According to DFT-r2SCAN, PbBiFeS4 (space group Imm2) has a V/N of 23.8 Å3/atom.

At the r2SCAN+rVV10 level, Cu2KSb2 (space group I4/mmm, no. 139) shows a V/N of 23.2 Å3/atom.

According to DFT-r2SCAN, Fe2Mn2GeP (space group P-6, no. 174) has a V/N of 12.2 Å3/atom.

At the DFT-r2SCAN level, InMnRu2 (space group Fm-3m, no. 225) shows a V/N of 14.9 Å3/atom.

According to r2SCAN+rVV10, OsNi2Ta5Se2 (space group P4mm, no. 99) has a V/N of 16.8 Å3/atom.

According to r2SCAN+rVV10, NaLi2Ac3P4 (space group R-3m) has a V/N of 24.5 Å3/atom.

According to r2SCAN+rVV10, Tl2PS3 (space group P-1, no. 2) (no spin) has a V/N of 26.0 Å3/atom. Experiment gives Tl2PS3 (Pbca) a volume of 25.91 Å³/atom (diffraction).

According to DFT-r2SCAN, Mo2Cu2NaCl9 (space group P-6, no. 174) has a V/N of 23.7 Å3/atom.

At the DFT-PBE level, NbNiSe2 (space group P6_3/mmc, no. 194) shows a V/N of 17.0 Å3/atom.

At the r2SCAN+rVV10 level, SnCs2I4 (space group Cmce, no. 64) shows a V/N of 50.8 Å3/atom.

At the r2SCAN+U+rVV10 level, V2O3F (space group Pca2_1, no. 29) shows a V/N of 10.8 Å3/atom.

According to r2SCAN+U, TcCrLiO4 (space group C222_1, no. 20) has a V/N of 10.4 Å3/atom.